r2SCAN gives Ni2O4Si [Fd-3m] a spin magnetic moment of Ni of 1.66 Bohr magnetons. Experimentally, Ni2O4Si (Pnma) has an ordered moment of 2.03 μB (for Ni, 2 K, neutron powder diffraction).

OFR2 predicts that Ni5Pr [P6/mmm] (remark: 4f moments left out) has a spin magnetic moment of Ni of 0.40 Bohr magnetons.

HSE06+D3 predicts that Ni [Fm-3m] has a spin magnetic moment of Ni of 0.95 Bohr magnetons. In the lab, it shows an ordered moment of 0.6 μB (fcc, for Ni, 0 K, neutron diffraction).

r²SCAN0 predicts that CdCl2-type Cl2Ni has a spin magnetic moment of Ni of 1.73 Bohr magnetons. Experiment gives it an ordered moment of 2.11 μB (for Ni).

PBE predicts that monoclinic NiO4W has a spin magnetic moment of Ni of 1.51 Bohr magnetons. Experimentally, NiO4W (P2/c) has an ordered moment of 2.25 μB (for Ni, by neutron diffraction, on a single crystal).

PBE+D3 predicts that Ni12P7Yb2 [P-6] has a spin magnetic moment of Ni of 0.00 Bohr magnetons.

PBE gives GaNi2V [Fm-3m] a spin magnetic moment of Ni of 0.00 Bohr magnetons and a spin magnetic moment of V of 0.00 Bohr magnetons.

vdW-DF3-opt2 gives L21 InMnNi2 a spin magnetic moment of Ni of 0.33 Bohr magnetons and a spin magnetic moment of Mn of 3.45 Bohr magnetons. As measured, it has an ordered moment of 0.34 μB (for Ni, 15 K, XMCD) and an ordered moment of 3.7 μB (for Mn, 15 K, XMCD).

PBEsol predicts that alpha-NiS has a spin magnetic moment of Ni of 0.00 Bohr magnetons. Experimentally, NiS (P63/mmc) has an ordered moment of 1.5 μB (for Ni, just below the first-order magnetic transition).

r²SCAN0 predicts that 1T-NiTe2 [P-3m1] has a spin magnetic moment of Ni of 1.00 Bohr magnetons.

B3LYP gives LaNiO2 [P4/mmm] a spin magnetic moment of Ni of 0.95 Bohr magnetons.

revPBE gives γ-Ni31Si12 a spin magnetic moment of Ni of 0.00 Bohr magnetons.

vdW-DF3-opt2 gives Ni2P [P-62m] a spin magnetic moment of Ni of 0.00 Bohr magnetons.

r²SCAN+rVV10 predicts that nickelphosphide (Ni3P) has a spin magnetic moment of Ni of 0.00 Bohr magnetons.

rev-vdW-DF2 predicts that orthorhombic Ruddlesden–Popper La4Ni3O10 [Cmce] has a spin magnetic moment of Ni of 0.46 Bohr magnetons.

optB86b-vdW gives LaNi12B6 [Cmc21] a spin magnetic moment of Ni of 0.00 Bohr magnetons.

PBEsol gives Mo3Ni2O8 [P63mc] a spin magnetic moment of Ni of 1.36 Bohr magnetons. In experiments on it, the ordered moment is 1.1 μB (hexagonal, polar honeycomb M2Mo3O8 type, single crystal, for Ni, 2 K, single-crystal neutron diffraction).

PBE+U predicts that NiCr2O4 [Fd-3m] has a spin magnetic moment of Ni of 1.69 Bohr magnetons and a spin magnetic moment of Cr of 2.48 Bohr magnetons. Experimentally, NiCr2O4 (Fddd) has an ordered moment of 1.83 μB (for Ni, 2 K, neutron powder diffraction) and an ordered moment of 1.49 μB (for Cr, 2 K, neutron powder diffraction).

r²SCAN0 gives full-Heusler MnNi2Sn a spin magnetic moment of Ni of 0.42 Bohr magnetons and a spin magnetic moment of Mn of 4.23 Bohr magnetons.

r2SCAN predicts that bunsenite (NiO) has a spin magnetic moment of Ni of 1.57 Bohr magnetons. When it is measured, the ordered moment is 1.8 μB (rock salt, for Ni, approximate).

HSE06 predicts that ilmenite-type NiO3Ti has a spin magnetic moment of Ni of 1.71 Bohr magnetons. As measured, it has an ordered moment of 2.25 μB (ilmenite, for Ni).

optB86b-vdW predicts that AlNi2Zr [Fm-3m] has a spin magnetic moment of Ni of 0.00 Bohr magnetons.

BLYP gives monoclinic Ni3Ta a spin magnetic moment of Ni of 0.00 Bohr magnetons.

PBEsol gives C16 Zr2Ni [I4/mcm] a spin magnetic moment of Ni of 0.00 Bohr magnetons.

LAK predicts that AlNi2Ti [Fm-3m] has a spin magnetic moment of Ni of 0.57 Bohr magnetons.

BEEF-vdW gives NiO4S [Cmcm] a spin magnetic moment of Ni of 1.61 Bohr magnetons. As measured, it has an ordered moment of 2.1 μB (CrVO4 type, for Ni, neutron diffraction).

BLYP gives perovskite F3KNi [Pm-3m] a spin magnetic moment of Ni of 1.56 Bohr magnetons. In experiments on it, the ordered moment is 2.2 μB (cubic, for Ni, 4.2 K).

LAK gives columbite Nb2NiO6 a spin magnetic moment of Ni of 1.69 Bohr magnetons.

BEEF-vdW gives B2Nd3Ni13 [P6/mmm] (remark: 4f moments left out) a spin magnetic moment of Ni of 0.31 Bohr magnetons.

vdW-DF-cx predicts that full-Heusler InNi2Ti has a spin magnetic moment of Ni of 0.00 Bohr magnetons and a spin magnetic moment of Ti of 0.00 Bohr magnetons.

LAK gives γ′-AlNi3 a spin magnetic moment of Ni of 0.49 Bohr magnetons. In the lab, AlNi3 (Pm-3m) shows an ordered moment of 0.075 μB (cubic Cu3Au type (L1_2), for Ni, magnetisation).

BLYP gives olivine-type LiNiO4P a spin magnetic moment of Ni of 1.57 Bohr magnetons. Measurements on LiNiO4P (Pnma) find an ordered moment of 2.2 μB (for Ni, give or take 0.2, at 5 K, by neutron diffraction, on a single crystal).